Calculations on the (10-12) surface of Zr4CuAl7 (P-3m1) with r2SCAN meta-GGA yield a γ_surf of 1.86 J m⁻².
Calculations on Mo1 Ta2 Te2 (I4/mmm) with r2SCAN+rVV10 yield a mean atomic volume of 21.9 Å^3/atom.
Calculations on Cs1 Cu1 Hf1 S3 (Cmcm) with r2SCAN meta-GGA yield a calculated bandgap of 1.00 eV. Experimentally, Cs1 Cu1 Hf1 S3 (Cmcm) has a band gap of 1.7 eV (powder, diffuse reflectance).
With a fit to the RPA's screening (on r2SCAN's bands), we obtain for Ca2 Li3 N4 P1 (C2/m) a screening wave vector of 1.36 Å⁻¹.
Calculations on the Cs1 In1 La4 Te4(113) surface (P2/m) with r2SCAN+rVV10 yield an E_vac − E_F of 3.18 eV.
With r2SCAN meta-GGA, we obtain for Hf1 Pd2 Se2 (P-3m1) a ΔH_f of -0.63 eV atom⁻¹.
With r2SCAN+rVV10, we obtain for C1 Nb2 (P-3m1) a D_calc of 7.80 g/cm^3, a decomposition energy (negative if stable) of 11 meV per atom, an E_coh per atom of 7.68 eV atom⁻¹ and a N(E_F) of 0.28 per eV per atom. In the lab, it shows a density of 7.85 g/cm³ (Mo2C type, x-ray). In the lab, C1 Nb2 (hexagonal, P63/mmc) shows a cohesive energy of 8.1 eV per atom (atomization energy from thermochemical data at 298 K).
Calculations on the (101) surface of CaTi3O7 (P21/m) with r2SCAN meta-GGA yield an ionization energy of 7.09 eV.
Calculations on the ReO3-type UO3(100) surface (alt. termination) with r2SCAN meta-GGA (remark: may be polar) yield a γ_surf of 1.77 J m⁻².
With HSE06 hybrid DFT, we obtain for Hf1 Ni1 O3 (R3c) a largest site-resolved magnetic moment of 1.69 Bohr magnetons, a saturation magnetic polarisation J_s of 0.00 T and a ferromagnetic stabilization energy relative to the lowest competing magnetic order of -15 meV per magnetic atom.
Calculations on Mg2GeO4 (Fd-3m) with HSE06 hybrid DFT yield a calculated minimum direct band gap of 5.19 eV and a calculated electronic band gap E_g with SOC included of 5.18 eV. When Mg2GeO4 (spinel, Fd-3m) is measured, the optical gap is 5.1 eV (film, spectroscopic ellipsometry).
Calculations on O4 Ti1 V1 (C2/m) with r2SCAN+U+rVV10 yield a mean atomic volume of 11.7 Å^3/atom.